rSCAN predicts that the rutile TiO2(100) surface (film thickness 6.9 Å) has an ionization potential (IP) of 8.26 eV. Experimentally, TiO2 (P42/mnm) has an ionisation energy of 7.67 eV (single crystal, (110) face, UPS work function plus XPS valence-band edge). PBE+D3 predicts that a two-dimensional crystal of ordered CdI0.75Br0.75Cl0.5 (remark: doubtful) has an ionization potential (IP) of 6.44 eV. PBEsol+D3(BJ) predicts that the InSe(001) surface [Pnnm, no. 58] (film thickness 6.2 Å) has an ionization potential (IP) of 5.36 eV. DFT-PBEsol gives the InAl2BP4(11-20) surface [P3m1, no. 156] (film thickness 7.5 Å) an ionization potential (IP) of 5.32 eV. DFT-PBE gives the 3C-AlN(110) surface (film thickness 6.2 Å) an ionization potential (IP) of 5.74 eV. In the lab, AlN (P63mc) shows an ionisation energy of 9.5 eV (air-exposed epitaxial film, unchanged after sputter and anneal, synchrotron ARUPS). PBE+D3(BJ) predicts that a sheet of SiP2 [Pbam] (3 layers) has an ionization potential (IP) of 5.12 eV. DFT (LDA) gives the (11-20) surface of Cd2SSe [R-3m] (7.9 Å film) an ionization potential (IP) of 5.46 eV. SCAN predicts that the SnPtS4(110) surface [Imma, no. 74] (film thickness 10.2 Å) has an ionization potential (IP) of 6.06 eV. PBE+D3(BJ) gives the (110) surface of zinc-blende InP [F-43m] (12.5 Å film) an ionization potential (IP) of 5.04 eV. In experiments on it, the ionisation energy is 5.69 eV ((110) face, photoelectric threshold). DFT (r2SCAN) gives the (010) surface of Hg2ZnTe3 [Imm2] (20.0 Å film) an ionization potential (IP) of 5.15 eV. DFT-PBE gives the GaSb(110) surface (film thickness 13.2 Å) an ionization potential (IP) of 4.50 eV. In experiments on it, the ionisation energy is 4.91 eV ((110) face). DFT (LDA) gives the (10-10) surface of α-quartz SiO2 [P3121] (10.0 Å film) an ionization potential (IP) of 8.01 eV. When SiO2 (amorphous) is measured, the ionisation energy is 9.4 eV.